Calculations on the Mn₂AlO₆ (131) surface (Pbcn) with DFT (r2SCAN) yield a WF of 6.89 eV.

Calculations on CaBe2N2 (I4/mcm) with DFT (r2SCAN) yield a mean atomic volume of 10.5 Å³ per atom. When it is measured, the volume is 10.64 Å³/atom (diffraction).

Calculations on TaNbCu2Al2 (Amm2) with DFT (r2SCAN) yield a net spin moment of 0.00 μB per atom.

Calculations on ZnGeN₂ (P4̄m2) with r²SCANh yield a theoretical Eg of 2.35 eV. Experimentally, ZnGeN2 (orthorhombic, Pna21) has a band gap of 3.3 eV (direct).

Calculations on Y₃InAs₂Te₂ (P6₃/mmc) with DFT (r2SCAN) yield a modulus of elasticity in shear of 34 GPa and a Young's modulus of 83 GPa.

With DFT (r2SCAN), we obtain for interstitial H in Zn5InTe6 (R3m) an interstitial hydrogen binding energy of -0.74 eV and a change in cell volume induced by one extra hydrogen atom of 11.0 Å³.

With r²SCANh, we obtain for Mg8Be8PbSn15P32 (P1) a formation energy from the elements of -0.29 eV per atom.

With hybrid DFT (HSE06), we obtain for ordered ZnSe₀.₂S₀.₈ (I4̄) a theoretical lowest direct bandgap of 3.21 eV.

Calculations on Cs₂NaYBr₆ (I4/m) with r²SCAN+U, at the ground state's structure yield a Ce(III) 5d level depth below EC (est.) of 1.13 eV.

With DFT (r2SCAN), we obtain for La₆AgSb₅ (C2/m) a mean atomic volume of 34.8 Å³ per atom.

With r²SCAN+rVV10, we obtain for the CuHgBeAlTe₄ (011) surface (P222₁) a surface energy γ of 0.44 J m-2.

With DFT (r2SCAN), we obtain for MgCu₃ (P4̄m2) a density of 6.60 g/cm3, an atomisation energy per atom of 3.41 eV per atom and an electronic DOS g(EF) of 0.345 per eV per atom.